formula  space group  case  functional  remark  highest zone-center phonon [cm⁻¹]  expt.
rock-salt LaTe  Fm-3m  -  DFT-r2SCAN  without LO-TO splitting  148  -
zinc-blende MgS  -  -  rVV10  without LO-TO splitting  327  MgS (Fm-3m): highest zone-centre phonon 240 cm⁻¹ (infrared spectroscopy)
rock-salt LiCl  Fm-3m  -1% biaxial strain in the (001) plane  DFT-PBEsol  without LO-TO splitting  228  LiCl (Fm-3m): highest zone-centre phonon 201 cm⁻¹ (film, far-infrared transmission)
monoclinic ordered Si0.5Ge0.125Sn0.375  P2  -  DFT (LDA)  without LO-TO splitting  428  -
TiSe2O6  P21/c  +3% biaxial strain in the (100) plane  DFT-PBE  without LO-TO splitting  861  -
ZnB4Sn  Pmmm  -  PET-MAD-S 1.6 (machine-learned potential)  doubtful: it relaxed to a cell whose proportions differ from the given one's by over 8%; without LO-TO splitting  825  -
ScSn2  Fd-3m  -  PET-MAD-S 1.6 (machine-learned potential)  without LO-TO splitting  203  -
ZrS2  -  two-dimensional crystal, +4.8% in-plane uniaxial strain perpendicular to the shortest lattice vector  MACE-MPA-0 (machine-learned potential)  without LO-TO splitting  301  -
GaAs  -  (110) biaxial strain, ε = +2%  MACE-MPA-0 (machine-learned potential)  without LO-TO splitting  240  unstrained GaAs (F-43m): highest zone-centre phonon 269.1 cm⁻¹ (polycrystal, 295 K, micro-Raman)
HgMgSe2  P3m1  at 1 GPa  SevenNet-l3i5 (machine-learned potential)  without LO-TO splitting  260  -
monoclinic CaHfRu4Ge4  C2/m  -  MACE-MPA-0 (machine-learned potential)  without LO-TO splitting  282  -
hexagonal MoN  P6_3/mmc  -  DFT-r2SCAN  without LO-TO splitting  601  -
tetragonal Cd2HgSe3  I-4m2  -  DFT-PBE  without LO-TO splitting  187  -
B2 ZrRu  Pm-3m  -  optB88-vdW  without LO-TO splitting  180  -
C  -  two-dimensional crystal, uniaxial strain of +1% in the sheet plane, transverse to the shortest primitive vector, no Poisson relaxation  PW91  doubtful: the k-mesh, or the interpolation on it, may be too coarse; without LO-TO splitting  1575  -
ZrPCl  P3m1  +2.4% biaxial strain in the (0001) plane, other dimensions held  DFT (LDA)  without LO-TO splitting  345  -